First-principles data

SrCaPd2Ge2 (P21, #4); DFT-r2SCAN; ΔEf: -0.77 eV per atom
Bi3ThO4F5 (P21/m, #11); DFT-r2SCAN; ρ: 8.51 g/cc; cohesion energy: 4.86 eV per atom
FeS (iron(II) sulfide) (R32, #155); DFT-r2SCAN; ρ: 4.84 g/cc; energy relative to competing phases: 41 meV/atom; cohesion energy: 4.32 eV per atom; vs measured: FeS (phase not stated): cohesive energy = 792 kJ/mol (heats of formation); FeS (α, hexagonal, P-62c): density = 4.74 g/cm³ (298 K)
SrY2Fe2O7 (P42/mnm); r2SCAN+U; magnetization M: 0.00 Bohr magnetons per atom
K2Ta3Cl9 (C2/m, #12); rev-vdW-DF2; ΔEf: -1.66 eV per atom
HgSO4 (mercuric sulfate) (Pmn21, #31); DFT-HSE06; calculated E_gap: 3.19 eV; vs measured: band gap = 4.13 eV (298 K, UV-Vis-NIR transmittance)
LiV3O4 (P21); r2SCAN+U; ΔEf: -2.30 eV per atom
La4Ni3O10 (I4/mmm); r2SCAN+U; calculated E_gap: 0.00 eV
LiMnP (P4/nmm, #129); DFT-r2SCAN; ρ: 3.26 g/cc; energy relative to competing phases: 8 meV/atom; cohesion energy: 3.49 eV per atom; vs measured: density = 3.05 g/cm³ (LiMnP type, measured density)
HfNbGaC (P3m1); DFT-PBEsol (remark: metallic, and in good metals electrons carry most of the heat); Debye sound velocity: 3.21 km s⁻¹; longitudinal sound velocity along the fastest direction: 5.91 km s⁻¹; minimum acoustic velocity v_min over all propagation directions: 2.34 km s⁻¹; longitudinal acoustic impedance of the polycrystalline aggregate: 52.4 MRayl; Cahill minimum thermal conductivity κ_min at room temperature: 0.91 W m-1 K-1
CoVSe2 (P-4m2, #115); DFT-r2SCAN; calculated E_gap: 0.00 eV
Ra2BiCoO6 (C2/m, #12); r2SCAN+U; magnetization M: 0.00 Bohr magnetons per atom
Ca2BeN2 (C2/m, #12); DD-RSH-CAM; calculated E_gap: 2.72 eV
Au3Zn (I4/mcm, #140); DFT-r2SCAN; volume per atom: 16.7 Å3/atom; vs measured: Au3Zn (Cmce): volume = 16.26 Å³/atom (diffraction)
Na3AlP2 (Ibam, #72); HSEsol; magnetization M: 0.00 Bohr magnetons per atom
TlAlTi2O6 (Cmcm); r2SCAN+rVV10; ΔEf: -2.98 eV per atom